Calculated properties

[GGA-PBEsol] monoclinic HfO2 (P21/c), at 2.5 GPa: volume per atom = 11.3 Å3/atom [experiment: HfO2 (P21/c) at ambient pressure: volume = 11.53 Å³/atom (diffraction)]
[PBE+D3(BJ)] Cd2AsBr (P3m1): volume per atom = 30.9 Å3/atom
[GGA-PBEsol] Mo2NbNi (Fm-3m): total density of states (TDOS) at E_F = 1.715 states/eV per atom
[PET-MAD-S 1.6 (machine-learned potential)] Sn2GeSb (Cm): formation enthalpy = 0.18 eV/atom
[GGA-PBE] In3AlP2N2 (Cm): mass density = 4.920 g/cm³, average distance from each atom to its closest neighbor = 2.175 Å, lattice constant a = 13.08 Å, b-axis lattice constant = 7.565 Å, c-axis length = 7.654 Å, angle β between the conventional lattice vectors a and c = 124.7 degrees
[GGA-PBEsol] ordered W0.5Mo0.5O3 (P21), (001) biaxial strain, ε = -2% (remark: doubtful): average electron effective mass = 0.34 m_e
[GGA-PBE] half-Heusler titanium nickel tin, (001) biaxial strain, ε = +1.5%: E_strained − E_unstrained = 5.437 meV per atom, mean in-plane stress σ_∥ (positive = tensile) = 3.434 GPa
[RPBE] vanadium dioxide(R): formation enthalpy = -2.17 eV/atom [experiment: formation enthalpy = -713 kJ/mol (tetragonal)]
[PBE+D3] In2GeSiO7 (Cm) (remark: doubtful): hole effective mass m_h* harmonically averaged over directions = 2.453 m_e
[GGA-PBEsol] Co4NbTi (Pmma), (010) biaxial strain, ε = +1.6% (remark: doubtful): net spin moment = 0.28 μB per atom
[HSE03] AlYN2 (P4/mmm), at the lattice parameters of ScAlN2 (remark: doubtful: the step to a band edge, which was taken from another method's bands, may not hold here): computed band-gap energy = 1.10 eV
[DFT-LDA] NbSrO3 (Pm-3m), at the lattice parameters of SrTiO3: total density of states (TDOS) at E_F = 0.204 states/eV per atom